{"compound": "cubic cesium rubidium aluminum fluoride Cs2RbAlF6", "space_group": "Fm-3m, #225", "method": "SCAN+rVV10", "volume per atom [Å³/atom]": 17.9}
{"compound": "orthorhombic yttrium silver germanide Y2AgGe", "space_group": "Amm2, #38", "method": "DFT-r2SCAN", "volume per atom [Å³/atom]": 24.2}
{"compound": "orthorhombic Zr-Ta-Zn compound ZrTa3Zn2", "space_group": "Fmm2, #42", "method": "DFT-HSE06", "volume per atom [Å³/atom]": 17.4}
{"compound": "trigonal Ti-Mo-Al compound Ti3MoAl2", "space_group": "P-3m1, #164", "method": "r²SCAN+SOC", "volume per atom [Å³/atom]": 15.9}
{"compound": "trigonal Ge3Si2C", "space_group": "P3m1, #156", "method": "DFT-PBEsol", "volume per atom [Å³/atom]": 18.1}
{"compound": "tetragonal diiron arsenide (Fe2As)", "space_group": "P4/nmm, #129", "method": "DFT-HSE06", "volume per atom [Å³/atom]": 14.6, "measured": "volume = 13.10 Å³/atom (diffraction)"}
{"compound": "tetragonal ordered Ta1.5Nb0.5Mo", "space_group": "P4/mmm, #123", "method": "DFT-HSE06", "volume per atom [Å³/atom]": 17.0}
{"compound": "rhombohedral Ta-Mo compound TaMo6", "space_group": "R-3m, #166", "method": "DFT-HSE06", "volume per atom [Å³/atom]": 15.7}
{"compound": "hexagonal Hf-Ta-Ni compound HfTaNi6", "space_group": "P-6m2, #187", "method": "MS1", "volume per atom [Å³/atom]": 12.1}
{"compound": "hexagonal rubidium auride (RbAu)", "space_group": "P-6m2, #187", "method": "DFT-HSE06", "volume per atom [Å³/atom]": 45.0, "measured": "RbAu (Pm-3m): volume = 34.64 Å³/atom (diffraction)"}
{"compound": "MnAlSn", "space_group": "I4mm", "method": "HISS", "volume per atom [Å³/atom]": 14.7}
{"compound": "tetragonal magnesium zinc oxide Mg2ZnO3", "space_group": "I4/mmm, #139", "system": "+2.4% uniaxial strain along [110]", "method": "PET-MAD-S 1.6 (machine-learned potential)", "volume per atom [Å³/atom]": 9.5}